optB88-vdW predicts that BiScSb<sub>2</sub>S<sub>6</sub> (R3m) has a mean electron mass of 0.25 electron masses.
DFT (PBEsol) gives SrGa2 (P63/mmc) a density of states within about 0.4 eV of the Fermi level of 0.234 states/eV per atom, a highest zone-centre vibration of the computed cell of 194.7 cm⁻¹, a Drude plasma energy (mean over directions) of 2.289 eV, a Drude plasma energy (in the basal plane) of 2.506 eV, a resistivity times mean free path, ρλ (mean over directions) of 52.87 10⁻¹⁶ Ω m² and a resistivity times mean free path, ρλ (in the basal plane) of 45.84 10⁻¹⁶ Ω m².
r2SCAN meta-GGA predicts that Y2NiAg (Amm2) has a volume of 22.4 Å³ per atom.
SevenNet-0 (machine-learned potential) gives MgAl<sub>2</sub>SeS<sub>2</sub>Te (P1) a volume of 25.5 Å³ per atom.
PET-OMat-S+D3(BJ) (machine-learned potential) gives Ca2NBr (R-3m) a volume of 19.9 Å³ per atom.
r2SCAN meta-GGA gives Ni<sub>6</sub>GeSi<sub>2</sub> (P-6) a resistivity at 300 K of 16.6 μΩ cm.
optB88-vdW predicts that TiSi<sub>4</sub>C<sub>5</sub> (I-4m2) (remark: doubtful) has a hole mass (harmonic mean over directions) of 0.647 m_e.
HISS+SOC gives La2CuGe (Fm-3m) a calculated band gap of 0.00 eV.
r2SCAN meta-GGA predicts that trigonal SrLaNi2Sb2 (strontium lanthanum nickel antimonide) (#164) has an energy of formation of -0.86 eV per atom.
r2SCAN meta-GGA gives α-quartz germania (P3<sub>1</sub>21) (+0.8% uniaxial strain along [1-100]) a lowest optical phonon at the zone centre (negative if imaginary) of 119.3 cm⁻¹, a mean electronic relative permittivity of 2.942 and a long-wavelength refractive index (mean over directions) of 1.715. Experiment gives unstrained GeO2 (P42/mnm) an electronic permittivity of 4.4 (along c). Experiment gives unstrained GeO2 (quartz, P3121) a refractive index of 1.735.
revTPSS predicts that silver indium telluride (R3m) has a calculated band gap of 0.00 eV. In the lab, AgInTe2 (chalcopyrite, I-42d) shows a band gap of 0.96 eV.
PET-OMat-S (machine-learned potential) predicts that TaSi<sub>5</sub>C<sub>6</sub> (P3m1) has a volume of 11.1 Å³ per atom.
r2SCAN meta-GGA gives Nb2Ga (I4/mmm) a density of states within about 0.2 eV of the Fermi level of 0.931 states/eV per atom, a mean Fermi velocity of 2.819 10⁵ m/s, a Drude plasma energy (mean over directions) of 3.778 eV, a Drude plasma energy (in the basal plane) of 3.486 eV, a Drude plasma energy (along c) of 4.304 eV and a resistivity times mean free path, ρλ (mean over directions) of 11.19 10⁻¹⁶ Ω m².
HSE06 hybrid DFT predicts that SrGaAlS<sub>4</sub> (P4/nbm) has an elastic constant C13 of 16.50 GPa, an elastic constant C33 of 117.3 GPa, an elastic constant C44 of 20.75 GPa, a Poisson's ratio (Hill average) of 0.241, a longitudinal speed of sound in a polycrystal of 4.638 km/s and a transverse speed of sound in a polycrystal of 2.708 km/s.
r2SCAN meta-GGA predicts that LaNi<sub>4</sub>Si (Cmmm) has an electron-phonon coupling constant λ of 0.352 and an electrons' mean free path at 300 K of 5.104 nm.
r2SCAN meta-GGA gives PtPd<sub>2</sub>Al (P4/mmm) (on the lattice of PtPd2In) a lowest optical phonon at the zone centre (negative if imaginary) of 66.67 cm⁻¹.